ScBiGa2O6 (space group P-3, #147); LDA; calculated smallest direct gap: 2.310 eV
Ga2TeSe4 (space group I4/m), +2% uniaxial strain along [001], other dimensions held; HSE06; calculated smallest direct gap: 2.502 eV; hole mass (harmonic mean over directions): 1.355 m_e; energy relative to the unstrained cell: 2.428 meV/atom; uniaxial stress, positive in tension: 1.570 GPa
Rb3K2LiAs2 (space group R-3m, #166); r²SCAN; calculated smallest direct gap: 1.219 eV
Al4B3P3As4 (space group R3m, #160), +1.5% uniaxial strain along [0001]; AK13; calculated smallest direct gap: 0.900 eV
Mg3Pb3Se5Te (space group P3m1); HSE06; calculated smallest direct gap: 1.757 eV; hole mass (harmonic mean over directions): 0.899 m_e
InGa5Te3Se3 (space group Cm); r2SCAN+D3(BJ); calculated smallest direct gap: 1.353 eV
ScTa3O9 (space group Pnma, #62); HSE12; calculated smallest direct gap: 4.608 eV
4H-SiC, +1.5% shear strain between [1-100] and [11-20]; GW (G₀W₀@r2SCAN); calculated smallest direct gap: 4.488 eV [experimental value: unstrained SiC (cubic, F-43m): smallest direct gap 6.0 eV (300 K)]
Mg2Hg3Zn2Te7 (space group R3m, #160), -2.25% biaxial strain in the (10-10) plane; r²SCAN; calculated smallest direct gap: 0.487 eV
C6H4F4Br2N2 (space group P-1), on the lattice of C6H4F4I2N2; rVV10; calculated smallest direct gap: 3.251 eV
PbV2O6 (space group P-31m, #162); r2SCAN+rVV10; calculated smallest direct gap: 0.948 eV [experimental value: PbV2O6 (Pnma): band gap 2.6 eV]
C6H2Cl2O4 (space group P21/c, #14), +1% biaxial strain in the (001) plane; LDA; calculated smallest direct gap: 0.990 eV
CdAl4Sb4S (space group R3m, #160); HSE06; calculated smallest direct gap: 1.344 eV; hole mass (harmonic mean over directions): 0.234 m_e
Sn3Zr2SSe9 (space group P3m1, #156); HSE06; calculated smallest direct gap: 1.569 eV
LiCd2InSe4 (space group I-42m, #121), -3% biaxial strain in the (001) plane; HSE06; calculated smallest direct gap: 2.027 eV; hole mass (harmonic mean over directions): 0.369 m_e; energy relative to the unstrained cell: 6.779 meV/atom; mean in-plane stress, positive in tension: -1.325 GPa
In2AlPAs2 (space group P3m1, #156); HSE12s; calculated smallest direct gap: 1.239 eV; hole mass (harmonic mean over directions): 0.203 m_e